DFT results

## FeIr4 [I4/m], dilute Bi solute
r2SCAN meta-GGA results
enthalpy of solution of Bi: 2.59 eV
solution energy of Bi at the solubility limit: 2.67 eV
V(cell with one Bi solute) − V(pristine cell): 9.1 Å^3

## AgAlTe4Zn2 [I-42m]
r2SCAN+rVV10 results
incompressibility: 51 GPa

## Ge2HoRh2 [I4/mmm]
r2SCAN meta-GGA results
remark: 4f moments left out
net magnetic moment μ: 0.00 Bohr magnetons per atom

## CeS4Tl5 [C2/m]
r2SCAN meta-GGA results
E_f: -0.94 eV per atom

## trirutile Cr2O6Te
r2SCAN meta-GGA results
D_calc: 5.81 g/cc
formation energy ΔEcp relative to the most competing phases: -77 meV atom⁻¹
cohesive energy per atom: 4.81 eV per atom

## Ba3Bi2Se6 [C2/m]
r2SCAN+rVV10 results
D_calc: 6.08 g/cc
formation energy ΔEcp relative to the most competing phases: 60 meV atom⁻¹
cohesive energy per atom: 4.02 eV per atom

## AsCa8O38Ta11 [P2]
r2SCANh results
calculated bandgap energy: 4.26 eV

## BeCu2GeSe4 [I-4]
r2SCAN meta-GGA results
incompressibility: 72 GPa

## HfSb2Sr [R-3m]
r2SCAN+rVV10 results
modulus of rigidity (G): 35 GPa
elastic modulus: 87 GPa

## Sr23ZnNi24O72 [Cm]
r2SCAN+U results
E_f: -1.82 eV per atom

## I6Na2Nb [R-3]
r2SCAN+rVV10 results
volume per atom: 36.5 Å^3/atom

## Ag2GeMgTe4 [I-42m], (102) face
r2SCAN+rVV10 results
surface energy per unit area: 0.41 J m⁻²

## lithium titanium silicate (Li2TiSiO5) [P4/nmm], (001) face
r2SCAN meta-GGA results
ionization potential: 5.48 eV

## FeN2W [P6_3/mmc], u: 4.0, double counting: following, bands: pbesol, kelvin: 600
PBEsol+DMFT at 600 K with U = 4 eV results
magnetic-ion contribution to the states at the poorer edge of the DMFT gap (0 if there is no gap or a wide band sets it): 0.00 %

## Mg16Co15PbGe16 [I-42m]
r2SCAN meta-GGA results
remark: the magnetic order is undecided
largest atom-resolved magnetic moment: 1.15 μ_B
net magnetization: 0.00 T
absolute DOS spin polarization at EF: 0.00 %

## B33 AlZr, (130) face
r2SCAN meta-GGA results
E_vac − EF: 4.09 eV

## BiSe3Tb [R3m], neutral point defect V_Se
r2SCAN+D4 results
remark: 4f moments left out
vacancy-induced change in total magnetic moment: 0.00 μ_B

## As2CrCuS6 [C2/c]
r2SCAN+rVV10 results
remark: the magnetic order is undecided
largest atom-resolved magnetic moment: 2.73 μ_B
net magnetization: 0.17 T
energy gain of the FM state over the most stable alternative spin configuration: 0.0 meV per magnetic atom

## Al4CuInS8 [F-43m], (100) face
r2SCAN meta-GGA results
remark: may be polar
surface energy per unit area: 0.44 J m⁻²

## LaNbN2 [P63/mmc]
r2SCAN meta-GGA results
volume per atom: 13.5 Å^3/atom

## P3RbZn4 [P4/mmm]
r2SCAN meta-GGA results
volume per atom: 20.6 Å^3/atom
experimental value: volume = 20.74 Å³/atom (200 K, diffraction)

## Ga4In2O9 [C2/m]
GGA-PBEsol results
modulus of rigidity (G): 61 GPa
elastic modulus: 161 GPa

## chalcopyrite cadmium silicon phosphide
r2SCAN meta-GGA results
remark: no self-trapped carrier was found
EST(h⁺): 0.00 eV

## BaTe2 [I4/mcm], (112) surface
r2SCAN+rVV10 results
depth of the conduction band minimum below the vacuum level in semilocal DFT: 3.23 eV
depth of the valence band maximum below the vacuum level in semilocal DFT: 3.96 eV

## CdO40Pd7Se16 [P-1]
HSE06+D3 results
net magnetic moment μ: 0.00 Bohr magnetons per atom

## Ge2La2Sc [P4/mbm], spin-paired calculation
r2SCAN meta-GGA results
volume per atom: 26.2 Å^3/atom

## Ba2TiO4 [P21/c]
r2SCAN meta-GGA results
net magnetic moment μ: 0.00 Bohr magnetons per atom

## AsNi5Te2 [I4/mmm]
r2SCAN+rVV10 results
modulus of rigidity (G): 27 GPa
elastic modulus: 67 GPa

## La3O6Sn [R-3]
HSE06 hybrid DFT results
calculated bandgap energy: 3.34 eV

## S2Sb2Te [R3m]
r2SCAN+rVV10 results
net magnetic moment μ: 0.00 Bohr magnetons per atom

## EuHg6Na [P-6m2]
r2SCAN meta-GGA results
D_calc: 11.33 g/cc
formation energy ΔEcp relative to the most competing phases: 3 meV atom⁻¹
cohesive energy per atom: 1.10 eV per atom
DOS at EF: 0.43 per eV per atom

## CaCu2Se4Sn [I-4], (123) face
r2SCAN meta-GGA results
remark: may be polar
surface energy per unit area: 0.37 J m⁻²